Compound & Symmetry & System & Method & Remark & Result & observed \\
\hline
PdGa & Pm-3m & - & HSE06 & - & N(E) within ~0.4 eV of E$_F$ 0.303 states/eV per atom; highest Γ-point phonon frequency of the simulation cell 184.7 cm-1 & - \\
Hf$_2$N$_2$Se & No. 71 & on the lattice of Hf2N2S & LDA & - & theoretical direct band gap 1.714 eV & - \\
Li$_6$InSn & No. 187 & on the lattice of Mg6InSn & HSE12s & - & theoretical electronic band gap 0.00 eV & - \\
GaY$_2$Ag & No. 225 & - & r2SCAN & - & bulk modulus B 73 GPa & - \\
CsIrSe$_2$ & No. 164 & - & r2SCAN+D3(BJ)-ATM & without LO-TO splitting & maximum zone-center phonon frequency (no LO-TO splitting) 212 cm-1 & - \\
CuAl2-type In2Cu & I4/mcm & +1.5% shear strain between [001] and [100] & r2SCAN & without LO-TO splitting & maximum zone-center phonon frequency (no LO-TO splitting) 165 cm-1 & - \\
YBS$_3$ & No. 12 & - & HSE06 & - & lattice parameter a 10.73 Å; b-axis length 8.047 Å; cell length c 4.191 Å; theoretical density 3.600 g/cm^3; avg. NN distance r$_{NN}$ 2.085 Å; β angle of the conventional unit cell 92.82 ° & - \\
ZrSn$_2$S$_2$Se$_4$ & No. 12 & - & rVV10 & - & volume 25.8 Å^3/atom & - \\
AuCrSe2 & R3m & - & PBEsol & - & volume 20.1 Å^3/atom & - \\
In$_3$Ga$_2$As$_5$ & No. 160 & +3% biaxial strain in the (0001) plane, other dimensions held & SevenNet-l3i5 (machine-learned potential) & - & strain energy per atom 16.75 meV/atom; average in-plane stress (tensile positive) 3.067 GPa & - \\
Ba$_2$Zn$_2$SiGe & No. 187 & - & mBEEF & doubtful: it includes the strain energy of another functional's geometry & formation energy from the elements -0.47 eV/atom & - \\
Ni$_2$Zn$_2$Ge & No. 164 & - & PBEsol & - & volume 13.3 Å^3/atom & - \\
K2NiF4-type dicalcium silicate & - & - & HSE06 & - & volume 10.6 Å^3/atom & Ca2SiO4 (P21/c): volume = 12.32 Å³/atom (diffraction) \\
LuLiSSe & No. 166 & - & r2SCAN+D4 & - & formation energy from the elements -1.92 eV/atom & - \\
Au$_2$In$_2$PbSb & No. 160 & - & SevenNet-l3i5 (machine-learned potential) & - & polycrystalline shear modulus in the Voigt-Reuss-Hill approximation 6.21 GPa; VRH Young's modulus 17.83 GPa; C$_{11}$ 57.53 GPa; C$_{12}$ 42.71 GPa; C$_{13}$ 41.47 GPa; C$_{33}$ 48.02 GPa & - \\
CaBiS$_3$ & No. 12 & on the lattice of CaBiSe3 & HSE06 & doubtful: it relaxed to a cell whose proportions differ from the given one's by over 8% & theoretical electronic band gap 2.24 eV & - \\